Computed values

compound	symmetry	theory	result	measured
hexagonal Mg3Se2Te	P63mc, #186	PET-OMAD-S+D3(BJ) (machine-learned potential)	C44 10.81 GPa; isotropic Poisson ratio (VRH) 0.382; vL (polycrystal) 4.074 km s⁻¹; aggregate shear-wave velocity VS 1.780 km s⁻¹; Debye temperature from elastic constants 198.6 K	-
rhombohedral AlGaMgSe4	R3m, #160	GGA-PBE	C44 10.46 GPa; isotropic Poisson ratio (VRH) 0.299; vL (polycrystal) 3.640 km s⁻¹; aggregate shear-wave velocity VS 1.947 km s⁻¹; Debye temperature from elastic constants 222.4 K	-
In3P2As	P3m1	GGA-PBE	C44 25.05 GPa; isotropic Poisson ratio (VRH) 0.279; theoretical Vickers hardness (Hv, empirical model) 4.252 GPa; vL (polycrystal) 4.351 km s⁻¹; aggregate shear-wave velocity VS 2.410 km s⁻¹; Debye temperature from elastic constants 264.9 K	-
hexagonal TaV5N6	P-6m2, #187	PET-OMat-S (machine-learned potential)	C44 209.3 GPa	-
rhombohedral ordered Si0.3Ge0.7	R3m, #160	GFN1-xTB (tight binding)	C44 32.83 GPa; isotropic Poisson ratio (VRH) 0.289; theoretical Vickers hardness (Hv, empirical model) 5.410 GPa; vL (polycrystal) 5.387 km s⁻¹; aggregate shear-wave velocity VS 2.932 km s⁻¹; Debye temperature from elastic constants 339.4 K	-
trigonal WSiC2	P3m1, #156	PET-OMat-S (machine-learned potential)	C44 40.42 GPa; isotropic Poisson ratio (VRH) 0.346; vL (polycrystal) 6.242 km s⁻¹; aggregate shear-wave velocity VS 3.030 km s⁻¹; Debye temperature from elastic constants 447.0 K	-
trigonal GaAlNP	P3m1, #156	r2SCAN+rVV10	C44 54.18 GPa	-
trigonal Te	P3221, #154	DFT-LDA	C44 49.12 GPa; isotropic Poisson ratio (VRH) 0.240; vL (polycrystal) 3.334 km s⁻¹; aggregate shear-wave velocity VS 1.950 km s⁻¹; Debye temperature from elastic constants 202.6 K	C44 = 31.2 GPa (trigonal, single crystal, constant electric field), Poisson's ratio = 0.33 (hexagonal), longitudinal speed of sound = 2610 m/s, transverse speed of sound = 1.41 km/s (polycrystal, 98% dense, ultrasonic pulse-echo), Debye temperature = 153 K (trigonal)
rhombohedral MgMnC2O6	R-3, #148	GGA-PBEsol	C44 45.25 GPa; maximum spin magnetic moment on a single atom 4.165 μ_B; isotropic Poisson ratio (VRH) 0.290; vL (polycrystal) 7.314 km s⁻¹; aggregate shear-wave velocity VS 3.974 km s⁻¹; Debye temperature from elastic constants 619.4 K	-
Pt	Fm-3m	r2SCAN meta-GGA	C44 61.56 GPa	C44 = 76.5 GPa (single crystal, 300 K)
tetragonal HfGeO4	I-4m2, #119	SevenNet-l3i5 (machine-learned potential)	C44 44.37 GPa; isotropic Poisson ratio (VRH) 0.350; vL (polycrystal) 5.910 km s⁻¹; aggregate shear-wave velocity VS 2.835 km s⁻¹; Debye temperature from elastic constants 407.4 K	-
V	Im-3m	GGA-PBE	C44 27.57 GPa; isotropic Poisson ratio (VRH) 0.401; vL (polycrystal) 6.117 km s⁻¹; aggregate shear-wave velocity VS 2.487 km s⁻¹; Debye temperature from elastic constants 351.7 K	C44 = 42.6 GPa (bcc, 298 K), Poisson's ratio = 0.36 (293 K), longitudinal speed of sound = 6015 m/s (bcc, polycrystal), transverse speed of sound = 2.77 km/s, Debye temperature = 390 K